Computed values

compound	space group	system	functional	remark	result	measured
triclinic CsMn<sub>2</sub>P<sub>6</sub>O<sub>18</sub>	P-1	-	r2SCAN meta-GGA	-	largest atomic spin magnetic moment 4.540 Bohr magnetons	-
rhombohedral MnS (manganese sulfide)	R-3m	-	DFT-LDA	-	largest atomic spin magnetic moment 4.370 Bohr magnetons	MnS (α, Fm-3m): ordered moment = 5 μB (for Mn, low temperature, neutron diffraction)
NaLiFe2F7	Imma	-	r2SCAN meta-GGA	-	largest atomic spin magnetic moment 4.160 Bohr magnetons	-
rhombohedral Li<sub>8</sub>VO<sub>6</sub>	R-3	-	DFT-LDA	-	largest atomic spin magnetic moment 0.885 Bohr magnetons	-
orthorhombic CsNiBO<sub>3</sub>	P2<sub>1</sub>2<sub>1</sub>2<sub>1</sub>	-	PBE+U	-	largest atomic spin magnetic moment 1.780 Bohr magnetons	-
rhombohedral MnO (manganese(II) oxide)	R-3m	-	DFT (PBEsol)	-	largest atomic spin magnetic moment 4.263 Bohr magnetons	ordered moment = 4.7 μB (NaCl type, rhombohedrally distorted, for Mn)
monoclinic V<sub>9</sub>Co<sub>3</sub>InGa<sub>3</sub>	Pm	-	DFT (PBE)	-	largest atomic spin magnetic moment 0.000 Bohr magnetons	-
orthorhombic KNaMnF<sub>4</sub>	Amm2	-	DFT-LDA	-	largest atomic spin magnetic moment 4.768 Bohr magnetons	-
orthorhombic FeNiF<sub>4</sub>	Cmmm	-	r2SCAN meta-GGA	-	largest atomic spin magnetic moment 3.413 Bohr magnetons	-
triclinic CsCoP<sub>3</sub>O<sub>9</sub>	P1	-	PBE+U	-	largest atomic spin magnetic moment 2.780 Bohr magnetons	-
tetragonal Sr<sub>2</sub>FeO<sub>3</sub>F	P4/nmm	biaxially strained by +0.5% in the (001) plane	r2SCAN meta-GGA	-	largest atomic spin magnetic moment 3.949 Bohr magnetons	-
monoclinic NaCrO<sub>2</sub> (sodium chromite)	C2/m	-1.5% uniaxial strain parallel to [001]	DFT (PBE)	-	largest atomic spin magnetic moment 2.990 Bohr magnetons	-
cubic CaMnO<sub>3</sub> (calcium manganite)	Pm-3m	pressurized to 5 GPa	r2SCAN meta-GGA	-	largest atomic spin magnetic moment 2.629 Bohr magnetons	CaMnO3 (orthorhombic perovskite, Pnma) at ambient pressure: ordered moment = 2.75 μB (for Mn)
Na3V3O8	P-3m1	-	r2SCAN meta-GGA	-	largest atomic spin magnetic moment 1.690 Bohr magnetons	-
tetragonal LiNi<sub>5</sub>O<sub>5</sub>F	P4/mmm	-	PBE+U	-	largest atomic spin magnetic moment 1.750 Bohr magnetons	-
SrFe2P4O14	P-1	-	r2SCAN meta-GGA	-	largest atomic spin magnetic moment 4.230 Bohr magnetons	-
monoclinic Li<sub>2</sub>Ni<sub>3</sub>GaO<sub>6</sub>	C2	-	r2SCAN meta-GGA	-	largest atomic spin magnetic moment 1.620 Bohr magnetons	-
Ba2CuTeO6	I4/mmm	-	HSE06 hybrid DFT	-	largest atomic spin magnetic moment 0.789 Bohr magnetons	-
cubic YFe<sub>4</sub>Ni<sub>3</sub>O<sub>12</sub>	Im-3	-	PBE+U	-	largest atomic spin magnetic moment 4.220 Bohr magnetons	-
spinel cobalt(II,III) oxide	-	-2.25% (111) biaxial strain, out-of-plane dimension fixed	DFT (PBEsol)	not the ground state	largest atomic spin magnetic moment 2.230 Bohr magnetons; mean biaxial stress (tension positive) -13.33 GPa	unstrained Co3O4 (spinel, Fd-3m): ordered moment = 3.26 μB (powder, for Co, 4.2 K, neutron diffraction)
trigonal KNiMo<sub>2</sub>O<sub>8</sub>	P-3m1	-	PBE+U	-	largest atomic spin magnetic moment 1.720 Bohr magnetons	-
Cr6Fe6C	Fd-3m	-	DFT (PBE)	-	largest atomic spin magnetic moment 1.060 Bohr magnetons	-
orthorhombic PbBiFeTiO<sub>6</sub>	Imm2	biaxially strained by +2% in the (001) plane	r2SCAN meta-GGA	-	largest atomic spin magnetic moment 4.031 Bohr magnetons; strain energy per atom 5.226 meV/atom; mean biaxial stress (tension positive) 3.127 GPa	-
tetragonal PrOCl (praseodymium oxychloride)	P4/nmm	-	DFT (PBE)	-	largest atomic spin magnetic moment 1.962 Bohr magnetons	-
monoclinic Cd<sub>2</sub>Mn<sub>3</sub>O<sub>8</sub>	C2/m	biaxially strained by -3% in the (010) plane	DFT-LDA	-	largest atomic spin magnetic moment 2.652 Bohr magnetons; mean biaxial stress (tension positive) -9.632 GPa	-
cubic Gd<sub>3</sub>Au<sub>6</sub>Al<sub>2</sub>	Im-3m	-	PBE+U	-	largest atomic spin magnetic moment 7.000 Bohr magnetons	-
CrGaS<sub>2</sub>I<sub>2</sub>	-	2D sheet	PBEsol+U	-	largest atomic spin magnetic moment 3.299 Bohr magnetons	-
NaCoInF6	P321	-	PBE+U	-	largest atomic spin magnetic moment 2.810 Bohr magnetons	-
SrCr2O5	C2/m	-	PBE+U	-	largest atomic spin magnetic moment 2.910 Bohr magnetons	-
MnSiN2	Pna21	+3% shear strain between [100] and [001]	DFT (PBE)	-	largest atomic spin magnetic moment 3.627 Bohr magnetons; strain energy per atom 2.152 meV/atom; τ<sub>shear</sub> 2.154 GPa	-
rhombohedral CdMnTi<sub>2</sub>O<sub>6</sub>	R3	[11-20]–[0001] shear strain: +3.6%	LDA+U	-	largest atomic spin magnetic moment 4.590 Bohr magnetons	-
monoclinic Na<sub>2</sub>Sb<sub>2</sub>Ni<sub>2</sub>O<sub>7</sub>	C2/m	-	PBE+U	-	largest atomic spin magnetic moment 2.050 Bohr magnetons	-